Computed values

compound & symmetry & case & measured & functional & remark & result \\
\hline
tetragonal GaNiZr$_{4}$ & I422 & neutral vacant Ni site, 24-atom cell & - & r²SCAN & - & average outward displacement of the defect's nearest neighbors 0.031 Å; largest atomic shift in the host crystal 0.042 Å \\
orthorhombic MoW$_{3}$Nb$_{2}$C$_{6}$ & Pmm2 & - & - & r²SCAN & - & lattice parameter a 2.842 Å; unit cell dimension b 2.957 Å; c lattice constant 15.38 Å \\
V2AuS4 & Imm2 & (110) surface, 12.3 Å film & - & r²SCAN & - & IP 4.8 eV \\
Ti4MoN4 & I4/m & - & - & WC & - & average DOS within approximately ±0.2 eV of the Fermi level 0.319 states/eV per atom \\
tetragonal MoTa$_{2}$ & I4/mmm & neutral H interstitial defect, 27-atom cell, Ta-rich & - & OFR2 & doubtful: it includes the strain energy of another functional's geometry & formation enthalpy -0.4 eV \\
Co3Pd & P63/mmc & (10-10) surface, 8.9 Å film & - & HSE & - & calculated E$_{g}$ 0.0 eV \\
palmierite-type V$_{2}$Sr$_{3}$O$_{8}$ & - & - & optical gap = 3.75 eV (powder, diffuse reflectance edge) & AM05 & - & calculated max. energy gap near E$_{F}$ 3.742 eV; calculated energy separation between the highest filled and lowest empty states 3.742 eV \\
Cd2SiGeP4 & I-4 & - & - & r²SCAN & - & bulk modulus B$_{0}$ 79 GPa \\
Al2InGaP3Sb & Amm2 & - & - & GGA-PBEsol & - & directional harmonic mean hole mass ⟨1/m$_{h}$*⟩⁻¹ 0.186 m₀; polycrystalline shear modulus in the Voigt-Reuss-Hill approximation 37.76 GPa; E$_{Hill}$ 96.29 GPa; maximum phonon frequency at Γ (simulation cell) 417.5 1/cm; formation energy referenced to the Amm2 phases of In$_{3}$GaP$_{3}$Sb and Al$_{3}$GaP$_{3}$Sb -8.730 meV/atom; Poisson's ratio (Hill) 0.275 \\
monoclinic ZnTlCl$_{3}$ & C2/m & - & - & HSE & - & heat of formation -1.2 eV/atom \\
cubic MnWVTi & F$\bar{4}$3m & - & - & OFR2 & doubtful: it includes the strain energy of another functional's geometry & heat of formation -0.1 eV/atom \\
FeSi2 & P4/mmm & (001) surface, 5.1 Å film & FeSi2 (Cmce): work function = 4.7 eV (film, ultraviolet photoelectron spectroscopy) & TM & - & vacuum work function 5.2 eV \\
monoclinic VLaOSe$_{2}$ & C2/m & Co replacing vanadium (12-fold site), 1 in 6 & - & r²SCAN & - & lattice parameter a 11.69 Å; unit cell dimension b 3.905 Å; c lattice constant 8.492 Å; mean distance between the dopant and its 2 nearest neighbours 2.067 Å; change in average atomic volume -0.138 % \\
thortveitite-type Sc$_{2}$Ge$_{2}$O$_{7}$ & - & C replacing Ge, 1 in 6 & - & GGA-PBEsol & - & substitution energy E$_{sub}$ 2.8 eV \\
tetragonal CuBaAs & I4$_{1}$md & - & - & MACE-MPA-0 (machine-learned potential) & - & heat of formation -0.7 eV/atom \\
trigonal Pd$_{4}$Te$_{5}$S$_{3}$ & P3m1 & neutral Te-on-S antisite (site 3 of 3), 36-atom cell, from the pure elements & - & PET-OMat-S (machine-learned potential) & doubtful: it includes the strain energy of another functional's geometry & formation enthalpy -0.4 eV \\
orthorhombic Ni$_{2}$CoTe$_{2}$ & Ibam & (0 1 0) surface, 10.4 Å film & - & HSE & - & average DOS within approximately ±0.2 eV of the Fermi level 0.317 states/eV per atom \\
monoclinic LiK$_{2}$BO$_{3}$ & C2 & neutral H interstitial defect, 28-atom cell & - & HSE & - & calculated max. energy gap near E$_{F}$ 3.580 eV; calculated energy separation between the highest filled and lowest empty states 1.089 eV; cell spin magnetic moment 1 Bohr magnetons; highest spin magnetic moment among all atomic sites 0.107 Bohr magnetons \\
tetragonal Ni$_{4}$ZrP$_{2}$ & P4$_{2}$/mnm & neutral vacant Zr site, 28-atom cell & - & BEEF-vdW & - & average DOS within approximately ±0.4 eV of the Fermi level 0.697 states/eV per atom \\
orthorhombic Zn$_{2}$Pd$_{5}$Si & Pbam & - & - & r²SCAN & - & average DOS within approximately ±0.4 eV of the Fermi level 0.271 states/eV per atom \\
tetragonal Sr$_{8}$Sb$_{5}$Te & I$\bar{4}$ & Ba replacing Sr (site 1 of 2), 1 in 16 & - & HSE & - & average DOS within approximately ±0.4 eV of the Fermi level 0.497 states/eV per atom \\
monoclinic Zn$_{5}$CdO$_{6}$ & Pm & Al replacing Zn (site 4 of 5), 1 in 10 & - & LDA & doubtful: it includes the strain energy of another functional's geometry & substitution energy E$_{sub}$ -3.4 eV \\
α-Cr & - & (3 1 1) surface, 8.9 Å film & Cr (Im-3m): work function = 4.5 eV (in vacuum) & r2SCAN+rVV10 & - & vacuum work function 4.2 eV \\
rhombohedral Pt$_{4}$Fe & R$\bar{3}$m & (10$\bar{1}$1) surface, 7.1 Å film & - & MEAM (force field) & - & surface formation energy 2.3 J m-2 \\
tetragonal Fe$_{2}$PrSi$_{2}$ & I4/mmm & (1 0 1) surface, 3.6 Å film & - & MS0 & - & vacuum work function 4.7 eV \\
triclinic CuS$_{2}$C$_{2}$O$_{6}$F$_{6}$ & P$\bar{1}$ & atomically thin sheet, 1 layer & - & r2SCAN+D4 & - & cleavage energy 0.1 J m-2 \\
CrFe2Ni9 & P4/mmm & Mo substituting for Fe, 1 in 8 & - & GGA-PBEsol & - & average DOS within approximately ±0.4 eV of the Fermi level 1.063 states/eV per atom; spin polarisation in the vicinity of the Fermi level -7.78 %; cell spin magnetic moment 41.14 Bohr magnetons; highest spin magnetic moment among all atomic sites 2.992 Bohr magnetons \\
tetragonal ZnAgGd$_{2}$ & P4/mmm & (1 1 0) surface, 10.1 Å film & - & PBEsol+U+SOC & - & magnetic moment 3.8 Bohr magnetons per atom \\
orthorhombic ReMo$_{2}$TaSe$_{8}$ & Pmm2 & In replacing Mo (site 2 of 2), 1 in 4 & - & vdW-DF-C09 & - & average DOS within approximately ±0.4 eV of the Fermi level 0.522 states/eV per atom; cell spin magnetic moment 0.000 Bohr magnetons; highest spin magnetic moment among all atomic sites 0.000 Bohr magnetons \\
tetragonal Bi$_{2}$Pd$_{9}$Hf & P4/mmm & neutral Hf interstitial, 24-atom cell, from the pure elements & - & GGA-PBEsol & - & formation enthalpy 6.4 eV \\
monoclinic Ga$_{9}$Zn$_{2}$Ca$_{3}$ & C2/m & Ba replacing Ca (12-fold site), 1 in 6 & - & r2SCAN+SOC & doubtful: it includes the strain energy of another functional's geometry & substitution energy E$_{sub}$ 0.4 eV \\
orthorhombic Mo$_{2}$SSe$_{3}$ & Pmm2 & Cr replacing Mo (site 3 of 4), 1 in 8 & - & GFN1-xTB (tight binding) & doubtful: it relaxed to a cell whose proportions differ from the given one's by over 8% & calculated max. energy gap near E$_{F}$ 0.316 eV; calculated energy separation between the highest filled and lowest empty states 0.316 eV \\